DFT results

crystal & symmetry & system & method & remark & cell volume per atom [Å³/atom] & experiment \\
\hline
rhombohedral CoPtSi4 & R-3m & - & r2SCAN & - & 14.2 & - \\
tetragonal Pt2Si & I4/mmm & pressurized to 2.5 GPa & r2SCAN & - & 15.3 & Pt2Si (I4/mmm) at ambient pressure: volume = 15.49 Å³/atom (diffraction) \\
cobalt blue (Al2CoO4) & - & - & r2SCAN & not the ground state & 9.5 & - \\
B1 AsSc & - & - & LDA & - & 19.2 & volume = 20.39 Å³/atom (diffraction) \\
NiAs-type PtSn & P6_3/mmc & under uniaxial strain of -2% in the [1-100] direction & MACE-MPA-0 (machine-learned potential) & - & 20.8 & unstrained PtSn (P63/mmc): volume = 19.91 Å³/atom (diffraction) \\
orthorhombic CuInO & Aem2 & under uniaxial strain of -0.5% in the [100] direction & MACE-MPA-0 (machine-learned potential) & - & 17.4 & - \\
cubic MoRe2Ti & Fm-3m & (110) plane strained biaxially by -3% & PET-OMat-S (machine-learned potential) & - & 14.7 & - \\
hexagonal HfN & P6_3/mmc & - & LAK & - & 11.8 & HfN (Fm-3m): volume = 11.53 Å³/atom (diffraction) \\
tetragonal InNbO6Sr2 & P4/mmm & - & PBEsol & - & 13.7 & InNbO6Sr2 (P21/c): volume = 13.35 Å³/atom (diffraction) \\
hexagonal BrCaH & P6_3/mmc & - & WC & - & 18.4 & BrCaH (P4/nmm): volume = 19.62 Å³/atom (diffraction) \\
cubic ordered NaBr0.25Cl0.75 & Pm-3m & (001) plane strained biaxially by +3% & PBE & - & 25.2 & - \\
T′-Nd2CuO4 & I4/mmm & - & SevenNet-0 (machine-learned potential) & - & 13.9 & volume = 13.45 Å³/atom (20 K, diffraction) \\
Au5Sb & R32 & - & PET-OMat-S (machine-learned potential) & - & 19.2 & - \\
rhombohedral NiRu & R-3m & - & r2SCAN & - & 12.2 & - \\
orthorhombic Fe4O11Sr4 & Cmmm & under uniaxial strain of -3% in the [001] direction & r2SCAN & - & 11.9 & unstrained Fe4O11Sr4 (Cmmm): volume = 12.17 Å³/atom (diffraction) \\
wurtzite CdS & - & (0001) plane strained biaxially by +1% & LDA & - & 23.9 & unstrained CdS (P63mc): volume = 25.12 Å³/atom (diffraction) \\
tetragonal ordered Sn0.25Si0.25Ge0.5 & I-42d & (001) plane strained biaxially by -1% & GFN1-xTB (tight binding) & - & 25.0 & - \\
cubic CoNi2Ru & F-43m & - & SevenNet-l3i5 (machine-learned potential) & - & 11.6 & - \\
trigonal AlAs3Ga2 & P3m1 & (10-10) plane strained biaxially by -1.6% & GFN1-xTB (tight binding) & - & 22.8 & - \\
trigonal SZn & P3m1 & under uniaxial strain of -1.2% in the [0001] direction & PBEsol & - & 19.1 & unstrained SZn (P63mc): volume = 19.81 Å³/atom (diffraction) \\
trigonal CoMo3Ru6 & P3m1 & (0001) plane strained biaxially by -0.75% & PET-OMat-S (machine-learned potential) & - & 14.0 & - \\
monoclinic AgAuBi2K4 & C2/m & (100) plane strained biaxially by +1% & PBE+D3(BJ) & - & 34.6 & - \\
orthorhombic Au2Pt & Cmcm & - & PBE & - & 17.1 & - \\
hexagonal CsLiO4S & P6_3 & - & PBE & - & 17.0 & CsLiO4S (Pnma): volume = 16.25 Å³/atom (diffraction) \\
tetragonal AgInPt6 & P4/mmm & (110) plane strained biaxially by +1% & PBEsol & - & 15.8 & - \\
orthorhombic HfO9Pb3Ti2 & Cmmm & - & PBEsol & - & 12.7 & - \\
orthorhombic C6MoTa5 & Cmmm & - & PBE & - & 11.1 & - \\
cubic PbTiO3 & Pm-3m & at 6 GPa & PBE & - & 12.1 & PbTiO3 (P4mm) at ambient pressure: volume = 12.67 Å³/atom (158 K, diffraction) \\
tetragonal Mg2PdZn & P4/mmm & under uniaxial strain of -1% in the [110] direction & LDA & - & 15.6 & - \\
orthorhombic BaO6PbZr2 & Pmm2 & (001) plane strained biaxially by -2% & PBEsol & - & 14.3 & - \\
orthorhombic ordered Sn0.4Si0.1Ge0.5 & Imm2 & (001) plane strained biaxially by -1.5% & GFN1-xTB (tight binding) & - & 26.9 & - \\
Cs2GeI6 & Fm-3m & - & PBE & - & 42.2 & - \\